CdHg$_4$MgS$_6$ (Cm, #8) / DFT (r2SCAN) / atomic volume 25.4 Å3/atom
AsCaGaO (P6$_3$mc, #186), shear strain of +0.75% between the [0001] and [1$\bar{1}$00] directions / DFT (PBEsol) (remark: doubtful) / conduction-band effective mass 0.13 m_e
PbSiCl6 (Fm-3m) / HSEsol+SOC / calculated E$_g$ (direct) 2.846 eV
C15 NbCo2 (Fd-3m), -3.6% uniaxial strain along [111] / r2SCAN-L / atomic volume 12.3 Å3/atom [measured: unstrained NbCo2 (Fd-3m): volume 12.95 Å³/atom (diffraction)]
AsAuCuK$_4$P (Cm, #8), at 1 gigapascals / hybrid DFT (HSE06) / longest K bond length in the first coordination shell 4.080 Å / relative volume change -3.933 %
Au$_7$Ir (Fm$\bar{3}$m, #225) / DFT (PBEsol) / density 19.38 g/cm3 / mean nearest-neighbor separation 2.876 Å / unit cell dimension a 8.136 Å / mean bond length between the Au site and its 12 nearest neighbours 2.876 Å
CoCu$_3$Ti$_4$ (I4mm, #107) / SevenNet-l3i5 (machine-learned potential) / elastic constant C$_{44}$ 50.05 GPa / Poisson's ratio from the Hill-averaged bulk and shear moduli 0.368 / polycrystalline longitudinal elastic wave velocity v$_l$ 5.574 km s⁻¹ / aggregate shear-wave velocity V$_S$ 2.548 km s⁻¹ / θ$_D$ from elastic constants 353.8 K
Ca$_3$F$_2$Sn (Cmcm, #63), at 1.5 gigapascals / SG4 / calculated E$_g$ (direct) 1.022 eV
BiS$_6$SbSc$_2$ (Cm, #8), in the unit cell of Sc$_2$BiSbSe$_6$ / HSE06+D3(BJ) / calculated band gap 1.88 eV
LiMoO$_4$Rb (P31c, #159) / DFT (PBEsol) / calculated band gap 4.52 eV
Ni$_4$PtSr (P$\bar{6}$m2, #187) / DFT (PBEsol) / formation energy -0.11 eV/atom
Bi$_4$Hf$_2$Pd$_4$Ti (Pm, #6) / DFT (r2SCAN) / density 11.37 g/cm3 / mean nearest-neighbor separation 2.750 Å / unit cell dimension a 7.415 Å / lattice constant b 4.426 Å / c-axis lattice parameter 7.420 Å / ∠(a, c) of the conventional cell 91.56 degrees